Simulation summary

formula & symmetry & system & functional & remark & result & observed \\
\hline
Ag3CuIn4Te8 & P-4 & - & DFT (r2SCAN) & - & calculated smallest direct gap 0.475 eV & - \\
C4 Nb2 Si1 Ti1 & P3m1 & - & DFT (r2SCAN) & - & volume 13 Å³/atom & - \\
Mo5 Pd1 & Cmmm & - & DFT (r2SCAN) & - & density 10.42 g/cm³; mean distance to the nearest neighbour 2.697 Å; lattice constant a 4.397 Å; lattice constant b 13.14 Å; lattice constant c 3.234 Å; mean distance from the Mo site to its first shell of neighbours 2.882 Å & - \\
As1 Sb1 & C2/m & - & hybrid DFT (HSE06) & - & density of states within about 0.2 eV of the Fermi level 0.042 states/eV per atom & - \\
carbon dioxide & P4$_{2}$/mnm & starting from the P41212 structure & RPA@r2SCAN & - & energy relative to the P42/mnm structure 0.88 meV/atom & - \\
Cl8 I3 Sb1 & P$\bar{1}$ & - & HSE06@PBE & - & calculated smallest direct gap 2.130 eV & - \\
W5TiNi2 & P-4m2 & - & hybrid DFT (HSE06) & - & calculated band gap 0.0 eV & - \\
Co1 Fe3 Mn1 Pt1 & Pmm2 & - & hybrid DFT (HSE06) & - & calculated band gap 0.0 eV & - \\
Mo1 S3 Te1 W1 & - & two-dimensional structure, biaxially strained in plane by +3.2% & PET-OMAD-S+D3(BJ) (machine-learned potential) & - & energy relative to the unstrained cell 27.34 meV/atom; mean in-plane stress, positive in tension 4.359 N/m & - \\
Fe4 Ge4 Hf1 Sr1 & C2/m & - & DFT-PBEsol & - & lattice constant a 11.06 Å; lattice constant b 4.051 Å; lattice constant c 7.609 Å; density 8.180 g/cm³; mean distance to the nearest neighbour 2.442 Å; β of the conventional cell 111.7 ° & - \\
Ag4 Bi1 & C2/m & - & optB86b-vdW & - & density of states within about 0.2 eV of the Fermi level 0.262 states/eV per atom & - \\
Ti$_{5}$Al$_{2}$C$_{3}$ MAX phase & - & (11$\bar{2}$0) in-plane biaxial strain of +2% & MS-PBEl & - & density of states within about 0.2 eV of the Fermi level 0.331 states/eV per atom & - \\
N5 Ti1 V2 Zr2 & R3m & -0.75% strain applied along the [0001] axis & PBEsol+DMFT & - & largest lasting moment of a d shell in the paramagnet 1.571 μB; largest instantaneous moment of a d shell 2.240 μB; mass enhancement of the quasiparticles 3.131 & - \\
C$_{7}$H$_{10}$NO$_{5}$P & P$\bar{1}$ & - & r2SCAN+D3(BJ) & - & mean electron effective mass 2.79 m_e & - \\
PtCu3Al & Imm2 & - & SevenNet-l3i5 (machine-learned potential) & - & volume 13 Å³/atom & - \\
Hf1 S6 Sn1 Ta1 & Cm & lattice fixed to that of HfVSnS$_{6}$ & DFT (LDA) & - & density of states within about 0.2 eV of the Fermi level 0.235 states/eV per atom & - \\
CaIn2Te4 & I422 & - & DFT (r2SCAN) & - & volume 35 Å³/atom & - \\
Co1 Mo1 Ti1 W1 & Imm2 & +1% uniaxial deformation along [010], cell otherwise fixed & PET-OMat-S (machine-learned potential) & - & energy relative to the unstrained cell 1.366 meV/atom; uniaxial stress, positive in tension 2.943 GPa & - \\
In1 Ni8 & I4/mmm & spin-unpolarized & DFT (r2SCAN) & - & lattice constant a 7.582 Å; lattice constant c 3.565 Å; density 9.470 g/cm³; mean distance to the nearest neighbour 2.421 Å & - \\
C$_{12}$H$_{14}$N$_{4}$O$_{6}$Hg & P$\bar{1}$ & lattice fixed to that of C$_{12}$H$_{14}$N$_{4}$O$_{6}$Zn & HSE06+D3(BJ) & doubtful & hole mass (harmonic mean over directions) 3.426 m_e & - \\
FeCo2Pt3 & Cm & - & optB88-vdW & doubtful: it includes the strain energy of another functional's geometry & formation energy 0.0 eV/atom & - \\
Eu1 Sb2 Zn2 & P$\bar{3}$m1 & - & rMS-RPBEl & - & net magnetic moment 1.4 μB/atom & saturation moment per atom 1.44 μB (trigonal CaAl2Si2-type, single crystal, in a saturating field, 2 K, SQUID magnetometry) \\
Ag1 Ti2 & Fmmm & - & DFT (LDA) & - & density of states within about 0.4 eV of the Fermi level 0.824 states/eV per atom & - \\
Co3 O12 Sr1 V4 & Im$\bar{3}$ & lattice fixed to that of CaCo$_{3}$V$_{4}$O$_{12}$ & BEEF-vdW & - & largest spin moment on one atom 1.448 μB & - \\
Al4 Cd1 Co1 O8 & F$\bar{4}$3m & lattice fixed to that of CoCuAl$_{4}$O$_{8}$ & DFT-PBEsol & - & net magnetic moment 0.2 μB/atom & - \\
Co4 Ga3 Mn1 & Pmmm & (100) in-plane biaxial strain of +2.4% & PET-OMat-S (machine-learned potential) & - & volume 12 Å³/atom & - \\
Fe2 Pd1 Ti3 & P4/mmm & (001) in-plane biaxial strain of +3% & EAM (force field) & - & volume 15 Å³/atom & - \\
CmCl$_{3}$ & P6$_{3}$/m & +2.4% [11$\bar{2}$0]/[1$\bar{1}$00] shear strain & hybrid DFT (HSE06) & - & largest spin moment on one atom 6.782 μB & - \\
Au1 Ge2 Sr1 & Cmcm & - & PET-MAD-S 1.6 (machine-learned potential) & - & shear modulus (Hill average) 23.16 GPa; Young's modulus (Hill average) 62.28 GPa; Poisson's ratio (Hill average) 0.345; longitudinal speed of sound in a polycrystal 3.538 km/s; transverse speed of sound in a polycrystal 1.723 km/s; elastic Debye temperature 203.0 K & - \\
L10 iron platinum & P4/mmm & at a pressure of 2 GPa & MEAM (force field) & - & volume 13 Å³/atom & FePt (P4/mmm) at ambient pressure: volume 13.80 Å³/atom (diffraction) \\
wolframite-type InVO4 & P2/c & +2.4% biaxial strain in the (001) plane, other dimensions held & hybrid DFT (HSE06) & - & calculated smallest direct gap 2.967 eV & - \\
Fe1 Ga2 Ir3 & P4/mmm & (110) in-plane biaxial strain of +2%, no out-of-plane cell relaxation & DFT-PBEsol & - & density of states within about 0.2 eV of the Fermi level 0.514 states/eV per atom; spin polarisation near the Fermi level -50.84 %; largest spin moment on one atom 3.071 μB; mean in-plane stress, positive in tension 10.18 GPa & - \\